Simulation summary

Crystal & System & Method & Volume [Å³/atom] & experiment \\
\hline
anatase (titanium(IV) oxide) & biaxial ε$_{∥}$ = +3%, (100) plane & PBEsol & 11.7 & unstrained TiO2 (I41/amd): volume = 11.35 Å³/atom (298 K, diffraction) \\